compound & space group & case & theory & remark & computed energy band gap [eV] & observed \\
\hline
GaSc2AlO6 & R3 & - & GGA-PBE & - & 4.49 & - \\
orthorhombic AlGaAsP & Pmc2$_{1}$ & - & PBE0@PBE & - & 2.78 & - \\
tetragonal SnSi$_{2}$Ge$_{3}$ (100) surface & I$\bar{4}$m2 & 8.1 Å slab, dangling bonds saturated with H & PBE0@PBE & - & 2.16 & - \\
rhombohedral Zn$_{2}$SSe (11$\bar{2}$0) surface & R3m & 7.9 Å thick film & WC & - & 2.08 & - \\
tetragonal AgK & P4/mmm & - & RPBE & - & 0.00 & - \\
monoclinic SnSSe & C2/m & isolated sheet, 2-layer stack & rev-vdW-DF2 & - & 0.82 & SnSSe (alloy, P-3m1): band gap 1.59 eV (nanostructure, diffuse reflectance) \\
monoclinic In$_{2}$GeSiO$_{7}$ & Cm & - & mBJ & - & 4.73 & - \\
monoclinic CaSrLi$_{8}$B$_{4}$O$_{12}$ & P2/m & - & HSE06@PBE & - & 6.25 & - \\
hexagonal Zn$_{4}$KAsO$_{3}$ & P$\bar{6}$m2 & - & WC & - & 0.16 & - \\
YAs (yttrium monoarsenide) & - & (001) surface slab, ca. 12 Å thick, outermost yttrium exchanged for scandium & r²SCAN & - & 0.00 & - \\
monoclinic NbTaO$_{5}$ (010) surface & P2$_{1}$/m & 7.7 Å thick film & GGA-PBE & - & 2.49 & - \\
monoclinic IrTiZr$_{2}$Hf$_{4}$Si$_{8}$ & Pm & - & AM05 & - & 0.00 & - \\
Co4SiGe & P21/m & (010) surface, 5.6 Å film & GGA-PBEsol & - & 0.00 & - \\
Ca3S2Se & P-6m2 & (11-20) surface, 10.0 Å film & HSE06@PBE & - & 2.96 & - \\
monoclinic ZnHg$_{2}$Mg$_{2}$Te$_{5}$ & Cm & - & r²SCAN & - & 1.16 & - \\
BP & P63/mmc & sheet, 3 layers & DFT-LDA & doubtful: the gap is so narrow that the bands may be crossed or inverted & 0.03 & bulk BP (phase not stated): band gap 2.1 eV (approximate value) \\